First-principles data

LiCuIn2Se4 [I-4] / HSE / calculated least direct gap: 1.53 eV / calculated band gap with spin-orbit coupling: 1.44 eV [expt.: LiCuIn2Se4 (alloy, I-42d): band gap 1.5 eV]
Pb2Ti3O8 [C2/m] / HSE / calculated least direct gap: 3.02 eV / calculated band gap with spin-orbit coupling: 2.73 eV
BaLa2PtO5 [P4/mbm] / HSE / calculated least direct gap: 3.96 eV / calculated band gap with spin-orbit coupling: 3.51 eV
potassium monogermanide [P-43n] / HSE / calculated least direct gap: 1.50 eV / calculated band gap with spin-orbit coupling: 1.47 eV
BaPdS2 [Cmcm] / r2SCANh / calculated least direct gap: 1.13 eV / calculated band gap with spin-orbit coupling: 1.13 eV / density: 4.95 g/cm³ / energy above competing phases: 0 meV/atom
MgAl2GeN4 [I-42m] / r²SCAN / calculated least direct gap: 3.95 eV
K2LiMnH6 [P-3m1] / HSE / calculated least direct gap: 2.87 eV
lithium hexahydroxostannate [P21/c] / HSE / calculated least direct gap: 5.92 eV
ScAsS4 [P-1] / HSE / calculated least direct gap: 2.17 eV / calculated band gap with spin-orbit coupling: 2.13 eV
CuAl3P2Se2 [P-4m2] / HSE / calculated least direct gap: 1.89 eV
cupric iodate [P21/m] / HSE / calculated least direct gap: 3.73 eV / calculated band gap with spin-orbit coupling: 3.44 eV
K2AlH4F [P4/mmm] / HSE / calculated least direct gap: 3.73 eV